Calculated properties

BEEF-vdW predicts that BaCu3O4 (No. 65) ((010)-plane biaxial strain: +3%) has an electronic density of states near the Fermi level (within about 0.2 eV) of 0.281 states/eV per atom, a spin polarization P close to the Fermi level of 7.01 %, a largest local magnetic moment (spin contribution) of 0.325 μB, an elastic strain energy of 11.32 meV per atom and an average in-plane normal stress (+ tensile, − compressive) of 3.884 GPa.

HSEsol predicts that CaLiAl (No. 189) (using the CaMgAl cell parameters) (remark: doubtful) has an electronic density of states near the Fermi level (within about 0.2 eV) of 0.804 states/eV per atom.

GGA-PBEsol gives SrRhSn (No. 129) an electronic density of states near the Fermi level (within about 0.2 eV) of 0.732 states/eV per atom, a VRH shear modulus G of 28.52 GPa, a Young's modulus E in the Hill approximation of 72.43 GPa, an elastic constant C11 of 99.83 GPa, an elastic constant C12 of 36.40 GPa and an elastic constant C13 of 34.97 GPa.

r²SCAN gives LaBiRuAlO6 (No. 146) (at 12 GPa) an electronic density of states near the Fermi level (within about 0.2 eV) of 0.388 states/eV per atom, a spin polarization P close to the Fermi level of -99.83 % and a largest local magnetic moment (spin contribution) of 0.634 μB.

MN15-L gives hexagonal yttrium disilicide (strained +3.6% in shear between [0001] and [1-100]) an electronic density of states near the Fermi level (within about 0.2 eV) of 0.575 states/eV per atom and an average vF of 7.044 10⁵ m/s.

HSE predicts that PdPt2As2 (No. 166) has an electronic density of states near the Fermi level (within about 0.2 eV) of 0.324 states/eV per atom.

GGA-PBEsol gives Ta5As2P3 (P-6m2) an electronic density of states near the Fermi level (within about 0.2 eV) of 0.143 states/eV per atom, a VRH shear modulus G of 127.5 GPa, a Young's modulus E in the Hill approximation of 316.5 GPa, an elastic constant C11 of 293.0 GPa, an elastic constant C12 of 116.2 GPa and an elastic constant C13 of 162.1 GPa.

v2-sregTM predicts that SrMg2Pt (R3m) has an electronic density of states near the Fermi level (within about 0.2 eV) of 0.562 states/eV per atom and an average vF of 5.730 10⁵ m/s.

r²SCAN gives Sc2IrSn (P4/mmm) an electronic density of states near the Fermi level (within about 0.2 eV) of 0.540 states/eV per atom, a direction-averaged ωp of 3.958 eV, an ωp (basal plane) of 3.656 eV, a free-carrier plasma energy in the c direction of 4.503 eV, a product of resistivity and electron mean free path, averaged over directions of 15.80 10⁻¹⁶ Ω m² and a ρ0λ within the basal plane of 18.00 10⁻¹⁶ Ω m².

GGA-PBEsol predicts that Zn4GaAl (Pmmm) has an electronic density of states near the Fermi level (within about 0.2 eV) of 0.280 states/eV per atom, a direction-averaged ωp of 10.33 eV and a product of resistivity and electron mean free path, averaged over directions of 7.064 10⁻¹⁶ Ω m².

Experiment gives NbN (Fm-3m) a plasma energy of 7.17 eV (film, 295 K, Drude-Lorentz fit to published optical spectra) and a plasma energy of 10.6 eV (film, ellipsometry). GGA-PBEsol gives delta′-niobium nitride (uniaxial strain ε = +0.8% along [0001]) an electronic density of states near the Fermi level (within about 0.2 eV) of 0.204 states/eV per atom, an average vF of 4.562 10⁵ m/s, a direction-averaged ωp of 3.342 eV, an ωp (basal plane) of 3.136 eV, a free-carrier plasma energy in the c direction of 3.719 eV and a product of resistivity and electron mean free path, averaged over directions of 21.80 10⁻¹⁶ Ω m².

r2SCAN+rVV10+SOC predicts that Pb2GeSn (No. 25) (at 3 GPa) has an electronic density of states near the Fermi level (within about 0.2 eV) of 0.147 states/eV per atom.

mBEEF gives Ta2WCu (No. 225) an electronic density of states near the Fermi level (within about 0.2 eV) of 0.809 states/eV per atom and an average vF of 3.612 10⁵ m/s.

GGA-PBEsol gives Cu3InSb (No. 187) an electronic density of states near the Fermi level (within about 0.2 eV) of 0.399 states/eV per atom.

AM05 gives CGe7 (No. 156) an electronic density of states near the Fermi level (within about 0.2 eV) of 0.089 states/eV per atom.

r2SCAN-L predicts that SrMg2Sn2 (No. 139) (uniaxial strain ε = -1.2% along [110]) has an electronic density of states near the Fermi level (within about 0.2 eV) of 0.319 states/eV per atom, an elastic strain energy of 0.859 meV per atom and a uniaxial stress (+ tensile, − compressive) of -0.553 GPa.